Calculated properties

Q: What does DFT-PBEsol give for FeAg3 in Pm-3m, #221 (remark: not the ground state)?
A: The volume is 16 Å³/atom.

Q: What does DFT-r2SCAN give for NbPtIn in P-62m, #189 (using the ZrPtIn cell parameters)?
A: The density of states within about 0.2 eV of the Fermi level is 1.159 states/eV per atom.

Q: What does PET-MAD-S 1.6 (machine-learned potential) give for Au3Ag4Cu2Bi3 in P3m1?
A: The volume is 21 Å³/atom.

Q: What does DFT-HSE06 give for FeCoPt in Pnma, #62 (using the FeCoNi cell parameters)?
A: The density of states within about 0.4 eV of the Fermi level is 0.368 states/eV per atom, the spin polarisation near the Fermi level is -34.26 % and the largest spin moment on one atom is 3.319 μB.

Q: What does PBEsol+SOC give for CoRh in P4/nmm, #129?
A: The net moment is 0.8 μB/atom.

Task: estimate the DFT-r2SCAN result for ordered Hf0.5Zr0.5Si2C3 in Cm, #8.
Answer: hole mass (harmonic mean over directions) 0.861 m_e

Task: estimate the DFT-r2SCAN result for Nb4W3Mo2 in P-3m1, #164.
Answer: calculated band gap 0.0 eV

Q: What does PET-MAD-S 1.6 (machine-learned potential) give for Al3P2As in P3m1, #156?
A: The elastic constant C44 is 39.78 GPa, the Poisson's ratio (Hill average) is 0.251, the Vickers hardness (empirical estimate) is 6.768 GPa, the longitudinal speed of sound in a polycrystal is 6.906 km/s, the transverse speed of sound in a polycrystal is 3.980 km/s and the elastic Debye temperature is 474.6 K.

Q: What does LDA+U give for C12H16NiO2Se8 in P-1, #2 (remark: doubtful: the gap is so narrow that the bands may be inverted)?
A: The mean electron mass is 1.37 m_e.

Q: What does DFT-r2SCAN give for PdCu in Pmmn (on the lattice of PdAg)?
A: The bulk modulus is 53 GPa.

Task: estimate the SCAN result for ferberite (FeWO4) in P2/c.
Answer: net moment 0.7 μB/atom

As measured, RhGe (Pnma) has a volume of 15.01 Å³/atom (diffraction).
Q: What does r2SCAN+rVV10 give for RhGe in Pnma?
A: The volume is 15 Å³/atom.